Computed values

- B2 WMo in Pm-3m, +1.5% biaxial strain in the (001) plane: DFT-PBE theoretical VBM–CBM gap 0.00 eV
- TaCo2 in Fd-3m, -1% biaxial strain in the (111) plane: EAM (force field) mean atomic volume 12.9 Å³/atom [experiment: unstrained TaCo2 (Fd-3m): volume 12.59 Å³/atom (diffraction)]
- CuZnO2 in P3m1: DFT-PBEsol softest optical mode frequency at q = 0 (negative if unstable) 75.53 1/cm
- cubic perovskite LN: PBE0@PBE theoretical direct gap Eg,dir 5.038 eV [experiment: LiNbO3 (R3c): smallest direct gap 4.12 eV (optical absorption)]
- TiHf2NbSi4 in Pmmm: RPBE average DOS within approximately ±0.2 eV of the Fermi level 0.521 states/eV per atom
- CsInS2 in I4/mcm: MACE-MPA-0 (machine-learned potential) C44 7.14 GPa, Poisson's ratio (Voigt–Reuss–Hill average) 0.266, polycrystalline longitudinal sound velocity 2.941 km s⁻¹, speed of sound (shear waves, polycrystal) 1.661 km s⁻¹, Debye temperature (elastic) 173.2 K
- VWC in Pmn21, +1.6% uniaxial strain along [100]: DFT-r2SCAN average DOS within approximately ±0.2 eV of the Fermi level 0.508 states/eV per atom
- SbSe3 in P4/mmm: PET-OMAD-S (machine-learned potential) G_VRH 23.32 GPa, VRH-averaged elastic modulus E 63.35 GPa, C11 142.9 GPa, C12 38.32 GPa, C13 37.41 GPa, C33 159.2 GPa
- SnGeSeTe in P4mm: DFT-PBEsol (remark: without LO-TO splitting) highest-frequency Γ mode without LO–TO splitting 171 1/cm
- cubic potassium bismuthide: PET-OMat-S (machine-learned potential) mean atomic volume 41.7 Å³/atom [experiment: K3Bi (P63/mmc): volume 45.17 Å³/atom (diffraction)]
- Co3Tl4In3 in Im-3m: DFT-PBE a-axis length 9.600 Å
- NaLiNb2O6 in R3: mBJ hole effective mass (harmonic mean over directions) 4.000 mₑ
- Mg2HgO3 in Immm: SevenNet-l3i5 (machine-learned potential) softest optical mode frequency at q = 0 (negative if unstable) 25.23 1/cm
- ZnCd3Te4 in P-43m: DFT-PBE (remark: without LO-TO splitting) highest-frequency Γ mode without LO–TO splitting 142 1/cm
- cubic BaCl2 in Fm-3m: GW (G₀W₀@LDA) theoretical direct gap Eg,dir 8.007 eV
- Na2CoNiO4 in P-3m1, +1.6% biaxial strain in the (0001) plane, other dimensions held: DFT-PBEsol magnetic moment per atom 0.13 Bohr magnetons per atom